First-principles data

trigonal FeO₆RaTe (P312), neutral F interstitial defect, calculated in a cell of 27 atoms / hybrid DFT (HSE06) / calculated largest gap near EF 1.874 eV / calculated ε(lowest unoccupied) − ε(highest occupied) 0.000 eV / total spin moment per cell 7 μB / largest local spin magnetic moment μ_spin 2.206 μB
RbTlC2O6 (R-3), neutral Tl interstitial, 30-atom cell / DFT (PBEsol) (remark: doubtful) / calculated largest gap near EF 1.311 eV
Ga4BAs5 (I-4), neutral Ga-on-B antisite, 40-atom cell / hybrid DFT (HSE06) / calculated largest gap near EF 1.835 eV / calculated ε(lowest unoccupied) − ε(highest occupied) 1.835 eV
triclinic Fr₂Te₃Zn₂ (P1̄), Bi incorporated on the Te sublattice (3-fold site), substituted fraction x = 1/15 / hybrid DFT (HSE06) (remark: doubtful: a missing or small moment may come from starting with too little spin, or none) / calculated largest gap near EF 1.252 eV / calculated ε(lowest unoccupied) − ε(highest occupied) 0.000 eV
monoclinic O₈P₂RuSr (C2/m) / hybrid DFT (HSE06) (remark: doubtful) / calculated largest gap near EF 1.989 eV
monoclinic zinc molybdate (C2/m) / MS-B86bl / calculated largest gap near EF 3.845 eV / calculated ε(lowest unoccupied) − ε(highest occupied) 3.845 eV [experimental value: ZnMoO4 (wolframite, P2/c): band gap 3.22 eV]
monoclinic Pb₅S₂Te₃ (C2/m) / PBE0-1/3 / calculated largest gap near EF 1.906 eV / calculated ε(lowest unoccupied) − ε(highest occupied) 1.906 eV
scheelite-type SrMoO4 (I41/a), Cu substituting for Mo, 1 in 4 / hybrid DFT (HSE06) (remark: doubtful) / calculated largest gap near EF 2.253 eV
Ga3Al3AsSb5 (P3m1), Zn substituting for Ga (site 2 of 3), 1 in 12 / DFT (r2SCAN) (remark: doubtful) / calculated largest gap near EF 0.527 eV
CaV2O5 (P21/m) / DD-RSH-CAM / calculated largest gap near EF 5.332 eV / calculated ε(lowest unoccupied) − ε(highest occupied) 5.332 eV / largest local spin magnetic moment μ_spin 0.815 μB
K2NaGaI4 (P2/m) / ωB97X / calculated largest gap near EF 8.118 eV / calculated ε(lowest unoccupied) − ε(highest occupied) 8.118 eV
tetragonal AuC₂Rb (P4/mmm), Na incorporated on the Rb sublattice, substituted fraction x = 1/8 / LC-ωPBE+SOC / calculated largest gap near EF 7.307 eV / calculated ε(lowest unoccupied) − ε(highest occupied) 7.307 eV
monoclinic strontium orthogermanate (P2₁/c), Si incorporated on the Ge sublattice, substituted fraction x = 1/4 / DFT (PBEsol) / calculated largest gap near EF 3.863 eV / calculated ε(lowest unoccupied) − ε(highest occupied) 3.863 eV
monoclinic AlN₈ScY₆ (P2/m), neutral Sc on the Y site (site 4 of 4), calculated in a cell of 32 atoms / hybrid DFT (HSE06) / calculated largest gap near EF 1.169 eV / calculated ε(lowest unoccupied) − ε(highest occupied) 1.169 eV
cubic CsHgRbTe (F4̄3m) / hybrid DFT (HSE06) / calculated largest gap near EF 2.472 eV / calculated ε(lowest unoccupied) − ε(highest occupied) 2.472 eV
InGaPSb (Cm), neutral Ga vacancy (next to 3 P and 1 Sb), 36-atom cell / hybrid DFT (HSE06) / calculated largest gap near EF 0.646 eV / calculated ε(lowest unoccupied) − ε(highest occupied) 0.000 eV
GaAl2AsSb2 (Cm), neutral Sb-on-Al antisite (next to 1 As and 3 Sb), 36-atom cell / hybrid DFT (HSE06) / calculated largest gap near EF 0.476 eV / calculated ε(lowest unoccupied) − ε(highest occupied) 0.243 eV
Ag4HgGe2S7 (Cc), Cu substituting for Ag (site 2 of 4), 1 in 8 / hybrid DFT (HSE06) / calculated largest gap near EF 1.577 eV / calculated ε(lowest unoccupied) − ε(highest occupied) 1.577 eV
rocksalt lead telluride, Nb incorporated on the Pb sublattice, substituted fraction x = 1/16 / DFT (LDA) (remark: doubtful: the moment doesn't fit the electron count, so bands are partly filled on this k-mesh) / calculated largest gap near EF 0.772 eV / calculated ε(lowest unoccupied) − ε(highest occupied) 0.000 eV [experimental value: undoped PbTe (rock salt, Fm-3m): band gap 0.19 eV (4 K, earlier experiment)]
orthorhombic Cs₂S₄Zn₃ (Ibam), neutral Zn vacancy (site 1 of 2), calculated in a cell of 36 atoms / DD-r²SCANH / calculated largest gap near EF 3.420 eV / total spin moment per cell 2 μB / largest local spin magnetic moment μ_spin 0.390 μB
orthorhombic GeHfN₄Si (I2₁2₁2₁), neutral Ge on the Si site, calculated in a cell of 28 atoms / rSCAN / calculated largest gap near EF 3.208 eV / calculated ε(lowest unoccupied) − ε(highest occupied) 3.208 eV
monoclinic MgS₂Se₄Zn₅ (Cm) / hybrid DFT (HSE06) / calculated largest gap near EF 2.724 eV / calculated ε(lowest unoccupied) − ε(highest occupied) 2.724 eV
tetragonal F₆Fr₃Lu (I4/m), neutral Fr vacancy (6-fold site), calculated in a cell of 30 atoms / hybrid DFT (HSE06) / calculated largest gap near EF 7.258 eV / calculated ε(lowest unoccupied) − ε(highest occupied) 0.074 eV / total spin moment per cell 1 μB / largest local spin magnetic moment μ_spin 0.101 μB
monoclinic BaSe₃Si (C2/m), Al incorporated on the Si sublattice, substituted fraction x = 1/8 / hybrid DFT (HSE06) (remark: doubtful: the run may have ended in a false, metastable or unconverged electronic or spin state) / calculated largest gap near EF 2.894 eV
CdZnSSe (P3m1), neutral Zn-on-Cd antisite (next to 4 Se), 48-atom cell / PBEsol0 / calculated largest gap near EF 2.313 eV / calculated ε(lowest unoccupied) − ε(highest occupied) 2.313 eV [experimental value: Cd0.5Zn0.5S0.5Se0.5 (wurtzite, P63mc): band gap 2.43 eV (film, 300 K, optical transmission)]
tetragonal nickel tantalate (P4₂/mnm), Cd incorporated on the Ta sublattice, substituted fraction x = 1/8 / r²SCAN+rVV10 / calculated largest gap near EF 0.514 eV / calculated ε(lowest unoccupied) − ε(highest occupied) 0.000 eV
rhombohedral Ni₃O₆Pt (R3) / r²SCAN+rVV10 / calculated largest gap near EF 0.550 eV / calculated ε(lowest unoccupied) − ε(highest occupied) 0.550 eV
cubic Ba₂O₆SnTi (Fm3̄m), F incorporated on the O sublattice, substituted fraction x = 1/24 / RS-DDH (remark: doubtful: the moment doesn't fit the electron count, so bands are partly filled on this k-mesh) / calculated largest gap near EF 4.019 eV / calculated ε(lowest unoccupied) − ε(highest occupied) 0.000 eV / total spin moment per cell 0.750 μB / largest local spin magnetic moment μ_spin 0.235 μB
triclinic As₆BGa₅ (P1), Sb incorporated on the As sublattice (site 5 of 6), substituted fraction x = 1/24 / hybrid DFT (HSE06) / calculated largest gap near EF 1.052 eV / calculated ε(lowest unoccupied) − ε(highest occupied) 1.052 eV
rhombohedral Sb₂SnTe₄ (R3̄m), Na incorporated on the Sn sublattice, substituted fraction x = 1/4 / rVV10 / calculated largest gap near EF 0.368 eV / calculated ε(lowest unoccupied) − ε(highest occupied) 0.000 eV
In3AlAs4 (Amm2), neutral In-on-Al antisite, 32-atom cell / GW (G0W0 from HSE06) / calculated largest gap near EF 0.861 eV / calculated ε(lowest unoccupied) − ε(highest occupied) 0.861 eV
rhombohedral InMg₂O₆Sb (R3) / hybrid DFT (HSE06) / calculated largest gap near EF 4.155 eV / calculated ε(lowest unoccupied) − ε(highest occupied) 4.155 eV